Calculated properties

We ran r²SCAN on trigonal NiPaSi (P$\bar{3}$m1, #164) and found that its mean atomic volume is 17.7 Å³ per atom.
When monoclinic MgLi$_{2}$SiSe$_{4}$ (Pc, #7) is calculated with r²SCAN+rVV10, the mean atomic volume is 23.5 Å³ per atom.
When ScCuS2 (P3m1) is measured, the volume is 18.40 Å³/atom (diffraction). When tetragonal ScCuS$_{2}$ (I$\bar{4}$2d, #122) is calculated with r²SCANh, the mean atomic volume is 21.0 Å³ per atom.
We ran r²SCAN on monoclinic Nb$_{4}$Li$_{3}$O$_{8}$ (P2/m, #10) and found that its mean atomic volume is 10.3 Å³ per atom.
We ran HSE on orthorhombic TaKB$_{2}$O$_{6}$ (Pmn2$_{1}$, #31) and found that its mean atomic volume is 13.7 Å³ per atom.
Experiment gives Ga3Pd2La (P6/mmm) a volume of 18.29 Å³/atom (diffraction). We ran r²SCAN on hexagonal Ga$_{3}$Pd$_{2}$La (P6/mmm, #191) and found that its mean atomic volume is 18.4 Å³ per atom.
We ran r²SCAN on tetragonal TiRb$_{2}$I$_{4}$Cl$_{2}$ (I4/mmm, #139) and found that its mean atomic volume is 37.9 Å³ per atom.
We ran r²SCAN on K2CuOsO6 (I4/mmm) and found that its mean atomic volume is 12.7 Å³ per atom.
In the lab, BeCl2 (Ibam) shows a volume of 22.58 Å³/atom (diffraction). When BeCl2 (I-43d) is calculated with r²SCAN, the mean atomic volume is 24.0 Å³ per atom.
We ran r²SCAN on Sr2LaInS4 (P4/nmm) and found that its mean atomic volume is 26.7 Å³ per atom.
We ran r²SCAN on tetragonal CuSrO$_{2}$ and found that its mean atomic volume is 13.2 Å³ per atom.
We ran GGA-PBE on U4Al2C3 (P4/mmm) and found that its mean atomic volume is 17.1 Å³ per atom.